Crystal; Space group; Case; Theory; Remark; Result; experiment
InAl₄P₂As₃; Cm; -; PET-OMat-S (machine-learned potential); -; Debye temperature from elastic wave velocities 379.1 K; -
BaVAsO₆; P312; -; SevenNet-0 (machine-learned potential); -; "Voigt–Reuss–Hill shear modulus 33.78 GPa; E_Hill 90.06 GPa; C11 180.7 GPa; C12 93.83 GPa; C13 48.93 GPa; C33 109.3 GPa"; -
BiInO₃(001) slab; Pnma; slab thickness = 5.6 Å; GGA-PBEsol; -; ionization potential 5.45 eV; -
In3Ga3As4Sb2; Pmm2; neutral Sb-on-Ga antisite (site 3 of 3), 24-atom cell, from the pure elements; GGA-PBEsol; -; formation energy E_f 1.67 eV; -
V₂Co₃NiSi₆; R3m; neutral cobalt monovacancy (site 3 of 3), 36-site supercell, all Δμ = 0 relative to the elemental phases; GGA-PBEsol; -; formation energy E_f 2.50 eV; -
Pd₂Ni₃(101̄1) slab; R3̄m; slab thickness = 4.5 Å; EAM (force field); -; E_surf 1.75 J m-2; -
Y₆AsBi₃Sb₂; C2; -; TM; doubtful: it includes the strain energy of another functional's geometry; enthalpy of formation -1.14 eV atom⁻¹; -
Ag6P2Te7S; Pm; -; HSE; -; computed band-gap energy 0.75 eV; -
TiNiAg; I4mm; -; OFR2; -; DOS within ~0.4 eV of EF 0.469 states/eV per atom; -
MgRh₄Ge₆(001) slab; I4̄2m; slab thickness = 4.5 Å; optPBE-vdW; -; computed band-gap energy 0.00 eV; -
InAl₅P₄Sb₂; P3m1; -; HISS; doubtful: the average over energy may be far from the value at the Fermi level itself, and can even change the other way; DOS within ~0.4 eV of EF 0.039 states/eV per atom; -
YbCu2Si2; -; (100) film, about 8 Å thick; SOGGA; -; work function φ 4.17 eV; -
Ag₂FeSnSe₄; Pmn2₁; vanadium on the tin site, 1 out of 4; MACE-MPA-0 (machine-learned potential); -; substitution energy E_sub -0.10 eV; -
HfMnIr₂Co₂Al₂; P4̄m2; neutral hafnium monovacancy, 32-site supercell; r²SCAN; -; "avg. 1NN radial relaxation around the defect (+ outward, − inward) -0.088 Å; maximum atomic displacement in the host lattice 0.240 Å"; -
In₃PAs₂(100) slab; Imm2; slab thickness = 8.5 Å; DFT-LDA; -; computed direct band gap 0.899 eV; bulk In3PAs2 (alloy, F-43m): band gap = 0.7 eV (0 K, transmission edge and photoluminescence)
Zr₃NbPd₂; P4/mmm; -; DFT-LDA; -; DOS within ~0.2 eV of EF 1.150 states/eV per atom; -